Calculated properties

## Al₂GaPAs₂(1 0 0) surface (Imm2), 5.9-Å-thick slab
HSE06@PBE results
calculated band gap: 0.9 eV

## PbSi2Ge3 (I-4m2)
PBE results
calculated band gap: 0.0 eV

## SnSi2Ge3 (Pmn21)
r²SCAN results
calculated band gap: 0.6 eV

## Ge3H, sheet, with Br for the outermost H
r2SCAN+D3(BJ) results
calculated band gap: 0.6 eV

## MgCd₂Te₃(112̄0) surface (P3m1), 9.3-Å-thick slab
PBE results
calculated band gap: 1.7 eV

## Li₂TaNbO₆ (Amm2)
HSE06 results
calculated band gap: 4.9 eV

## Pb₂SnSe₃(1 0 0) surface (I4/mmm), 8.6-Å-thick slab
LDA (VWN) results
calculated band gap: 0.8 eV
lab value: Pb2SnSe3 (alloy, Fm-3m): band gap = 0.1 eV (film, doped, 2 K, infrared Landau-level magneto-spectroscopy)

## YOI (P4/nmm), sheet, 2 layers
PBE0@PBE results
calculated band gap: 5.3 eV

## ZrSi₃O₈(1 0 0) surface (Cmmm), 9.1-Å-thick slab
HSE06@PBE results
calculated band gap: 3.9 eV

## HfZrO₄(0 0 1) surface (P2₁/c), 8.1-Å-thick slab
HSE06@PBE results
calculated band gap: 5.1 eV

## theta-Al₂O₃(1 0 0) surface, 5.8-Å-thick slab
HSE06@PBE results
calculated band gap: 6.2 eV
lab value: bulk Al2O3 (θ, C2/m): band gap = 7.4 eV

## 6R-CaGe₂(112̄0) surface, 4.0-Å-thick slab
HSE06 results
calculated band gap: 0.0 eV